Simulation summary

## cubic V4Ni2B in Fd-3m, no. 227
DFT (PBE) results
V/N: 11.9 Å3/atom

## monoclinic Ti8Si5Ge3 in Pm, no. 6
DFT (PBE) results
V/N: 15.6 Å3/atom

## Sr2ZnWO6 in P21/c, +2% biaxial strain in the (001) plane
MACE-MPA-0 (machine-learned potential) results
V/N: 13.3 Å3/atom
measured: unstrained Sr2ZnWO6 (P21/c): volume 12.52 Å³/atom (diffraction)

## VMoC in P3m1, +1% biaxial strain in the (11-20) plane
DFT (r2SCAN) results
V/N: 11.8 Å3/atom

## Fe3Ag2TeO8 in P-1
PBE+U results
V/N: 13.1 Å3/atom

## tetragonal zirconium silicate in P-4m2, no. 115
DFT (PBE) results
V/N: 10.6 Å3/atom
measured: ZrSiO4 (I41/amd): volume 10.99 Å³/atom (diffraction)

## cubic CoPb in Pm-3m, no. 221
DFT (LDA) results
V/N: 16.6 Å3/atom

## Al3P2As in Imm2, -0.75% uniaxial strain along [001]
GFN1-xTB (tight binding) results
V/N: 21.4 Å3/atom

## tetragonal SnGe3 in P-4m2, no. 115
DFT (LDA) results
V/N: 24.5 Å3/atom

## CoNi2Pd in P2/m
DFT (LDA) results
V/N: 11.2 Å3/atom

## rhombohedral NiAg in R-3m, no. 166, external pressure of 1.5 GPa
DFT (PBE) results
V/N: 14.3 Å3/atom

## monoclinic Y3ScSi6N8O6 in Cm, no. 8
SevenNet-0 (machine-learned potential) results
V/N: 11.9 Å3/atom